Crystal	Space group	Functional	Remark	Result	lab value
MgZn$_{3}$Se$_{4}$	#156	SevenNet-0 (machine-learned potential)	-	single-crystal elastic constant C44 17.79 GPa	-
HfVN$_{2}$	#187	PET-OMAD-S (machine-learned potential)	-	single-crystal elastic constant C44 112.7 GPa; Poisson's ratio (Hill) 0.280; longitudinal sound speed in the polycrystalline material 6.536 km/s; isotropic aggregate V$_{S}$ 3.613 km/s; θ$_{D}$ from elastic constants 559.3 K	-
hexagonal diamond tin	-	PET-MAD-S 1.6 (machine-learned potential)	-	single-crystal elastic constant C44 16.55 GPa	-
2H-aluminium phosphide	-	GFN1-xTB (tight binding)	-	single-crystal elastic constant C44 30.81 GPa; Poisson's ratio (Hill) 0.272; Vickers hardness H$_{V}$ from an empirical formula 5.593 GPa; longitudinal sound speed in the polycrystalline material 7.264 km/s; isotropic aggregate V$_{S}$ 4.069 km/s; θ$_{D}$ from elastic constants 484.8 K	AlP (F-43m): Debye temperature = 687 K (300 K); AlP (zincblende, F-43m): Vickers hardness = 9.4 GPa
fluorite-type Al$_{2}$Cu	-	PBEsol	-	single-crystal elastic constant C44 65.51 GPa; Poisson's ratio (Hill) 0.257; longitudinal sound speed in the polycrystalline material 6.599 km/s; isotropic aggregate V$_{S}$ 3.772 km/s; θ$_{D}$ from elastic constants 498.5 K	Al2Cu (I4/mcm): Poisson's ratio = 0.34, Debye temperature = 402 K (single crystal, from elastic constants, pulse-echo-overlap elastic constants at 4.2 K)
Ta$_{3}$NbAl$_{8}$	#156	PET-OMat-S (machine-learned potential)	-	single-crystal elastic constant C44 69.94 GPa; Poisson's ratio (Hill) 0.266; longitudinal sound speed in the polycrystalline material 5.691 km/s; isotropic aggregate V$_{S}$ 3.213 km/s; θ$_{D}$ from elastic constants 423.6 K	-
Hg$_{2}$SSe	#186	Stillinger-Weber (force field)	-	single-crystal elastic constant C44 19.19 GPa; Poisson's ratio (Hill) 0.340; longitudinal sound speed in the polycrystalline material 3.314 km/s; isotropic aggregate V$_{S}$ 1.631 km/s; θ$_{D}$ from elastic constants 182.8 K	-
wurtzite aluminum arsenide	-	PET-OMAD-S (machine-learned potential)	-	single-crystal elastic constant C44 29.51 GPa	-
magnesium metasilicate	#155	rigid-ion Morse (force field)	-	single-crystal elastic constant C44 46.17 GPa	-
CaCdZn10	P6/mmm	MACE-MPA-0 (machine-learned potential)	-	single-crystal elastic constant C44 17.73 GPa; Poisson's ratio (Hill) 0.350; longitudinal sound speed in the polycrystalline material 3.502 km/s; isotropic aggregate V$_{S}$ 1.684 km/s; θ$_{D}$ from elastic constants 217.5 K	-
B$_{2}$NP	#115	PET-OMAD-S (machine-learned potential)	-	single-crystal elastic constant C44 228.2 GPa	-
Ni$_{2}$NBr	#115	PET-MAD-S 1.6 (machine-learned potential)	doubtful: it relaxed to a cell whose proportions differ from the given one's by over 8%	single-crystal elastic constant C44 6.34 GPa	-